Relaxed structures from a DFT study of 2H-WS2 (P63/mmc) with F on 6.25% of the S sites (2.3×10²¹ cm⁻³); bulk layered crystal, periodic array of neutral dopants, at the undoped r2SCAN+rVV10 lattice

They can include metastable forms, forms that only their symmetry keeps from distorting, and reference structures, such as a clean host or a free molecule. Many lattices were held, and may come from another functional.

A doped cell (1 F, 15 S and 8 W atoms, net moment 1 μB), relaxed in r2SCAN+rVV10 on the undoped crystal's lattice:
24
Lattice="3.1705 5.4914 0 -3.1705 5.4914 0 0 0 12.4942" pbc="T T T"
S 0 3.659 1.571
S -1.586 6.408 1.57
S 1.586 6.408 1.57
S 0 9.153 1.568
W 0 1.83 3.138
W -1.585 4.577 3.136
W 1.585 4.577 3.136
W 0 7.322 3.134
S 0 3.662 4.702
S -1.582 6.407 4.703
S 1.582 6.407 4.703
S 0 9.15 4.701
S 0 1.837 7.786
S -1.613 4.532 7.81
S 1.613 4.532 7.81
F 0 6.965 7.959
W -1.568 6.4 9.339
W 1.568 6.4 9.339
W 0 3.664 9.366
W 0 9.23 9.458
S 0 1.799 10.897
S 0 7.346 10.887
S -1.563 4.634 10.96
S 1.563 4.634 10.96

A doped cell (W8S15F, net moment 1 μB), relaxed in r2SCAN+rVV10 on the undoped crystal's lattice:
{"group": "P3m1", "cell": {"a": 6.341, "c": 12.494}, "sites": [["F", "1a", 0, 0, 0.3606], ["S", "1a", 0, 0, 0.1267], ["S", "1b", "1/3", "2/3", 0.6236], ["S", "1b", "1/3", "2/3", 0.8743], ["S", "3d", 0.001, 0.5005, 0.3759], ["S", "3d", 0.3329, 0.1664, 0.6235], ["S", "3d", 0.3334, 0.1667, 0.8743], ["S", "3d", 0.5028, 0.0056, 0.1254], ["W", "1a", 0, 0, 0.7491], ["W", "1b", "1/3", "2/3", 0.2502], ["W", "3d", 0.3341, 0.167, 0.2497], ["W", "3d", 0.5, 0, 0.7489]]}
